Simulation summary

## NiTaGe (Pnma), (1 0 0) face, t_film = 12.4 Å
r²SCAN results
surface formation energy: 2.83 J/m^2

## 4H-SnS2 (P63mc)
evGW0@r²SCAN results
calculated maximum bandgap in the neighbourhood of the Fermi energy: 2.368 eV
calculated energy gap between occupied and unoccupied states: 2.368 eV
measured: band gap = 2.22 eV (4-layer polytype, optical absorption)

## Si₇C (I4̄2m), (1 0 0) face, t_film = 10.3 Å
GGA-PBEsol results
surface formation energy: 1.71 J/m^2

## Nb2CuAl3 (P63/mmc)
LDA results
electronic density of states near the Fermi level (within about 0.4 eV): 0.380 states/eV per atom

## Pb2CdSSe2 (Imm2)
r²SCAN results
ΔHf: -0.66 eV/atom

## Al₅P₂AsSb₂ (Imm2), (1 0 0) face, t_film = 8.2 Å
HISS+SOC results
calculated minimum direct band gap: 1.972 eV

## MnY₂Se₃S (R3̄m)
r²SCAN results
maximum local spin moment: 4.383 μB

## Ni₃Mg₂B (R3̄m), neutral Ni on the Mg site (Ni_{Mg}), 24-atom host supercell
r²SCAN-L results
electronic density of states near the Fermi level (within about 0.4 eV): 0.590 states/eV per atom

## NiTiBaP₂ (I4̄m2), neutral Ni on the Ti site (Ni_{Ti}), relative to the pure elements, supercell of 25 atoms
MACE-MPA-0 (machine-learned potential) results
ΔEf: 1.45 eV

## TaCaN₂ (R3̄m), (101̄0) face, t_film = 9.1 Å
r²SCAN+SOC results
surface formation energy: 2.22 J/m^2

## Ga₂GeBi (I4̄2d)
SevenNet-l3i5 (machine-learned potential) results
GH: 15.45 GPa
Young's modulus (Voigt–Reuss–Hill average): 42.23 GPa
elastic constant C11: 68.53 GPa
elastic constant C12: 45.70 GPa
elastic constant C13: 45.25 GPa
elastic constant C33: 65.66 GPa

## L12 TiPt3 (Pm-3m), Mn substituting for Pt, 1 in 24
HSE06 results
ΔE_sub: 0.63 eV